First-principles data

Q: What does PBEsol give for Al6 Co1 Fe1 Mn4 (Amm2, #38)?
A: The volume is 12.1 Å³ per atom.

Q: What does DD-r²SCANH give for rock-salt thallium monochloride (Fm-3m, #225)?
A: The calculated smallest direct gap is 3.634 eV.
Experimentally, TlCl (Pm-3m) has a smallest direct gap of 3.42 eV.

Q: What does HSE06 give for Na5AuAs2 (R-3m)?
A: The calculated band gap is 0.97 eV.

Q: What does PET-OMat-S (machine-learned potential) give for Li2 Lu2 Pd2 Si1 Sn1 (R3m, #160) (at the lattice parameters of Li2Lu2Pd2SiGe)?
A: The bulk modulus is 119 GPa.

Task: estimate the RPA@r²SCAN result for SnTe3 (P4/mmm).
Answer: energy of formation -0.05 eV per atom

Task: estimate the optPBE-vdW result for Ba1 Ir1 K2 O4 (I-4m2, #119).
Answer: largest spin moment on one atom 1.578 μB

Q: What does HSE06 give for Br5 Cs1 Sn2 (I4/mcm, #140) (ε_[110] = +1.5%, uniaxial)?
A: The calculated smallest direct gap is 3.343 eV.
In experiments on unstrained Br5 Cs1 Sn2 (I4/mcm), the optical gap is 3.3 eV (powder, diffuse reflectance).

Q: What does PBEsol give for Fe3Pt2Pd3 (P-4m2)?
A: The volume is 13.7 Å³ per atom.

Task: estimate the LAK result for Pd4Al (I4/m).
Answer: density of states within about 0.2 eV of the Fermi level 0.468 states/eV per atom

Task: estimate the rVV10 result for As1 Cd1 I1 (P21/m, #11) (+1.5% isotropic strain within the (001) plane).
Answer: longest distance from Cd to its first shell of neighbours 2.852 Å and strain normal to the (001) plane -1.833 %

Q: What does PBEsol give for Si1 Ta1 (Cmmm, #65)?
A: The density of states within about 0.2 eV of the Fermi level is 0.408 states/eV per atom and the mean Fermi velocity is 8.387 10⁵ m/s.

Q: What does r2SCAN give for Br6 Li1 Os1 (R-3m, #166) (at p = 1 GPa)?
A: The density of states within about 0.2 eV of the Fermi level is 1.027 states/eV per atom.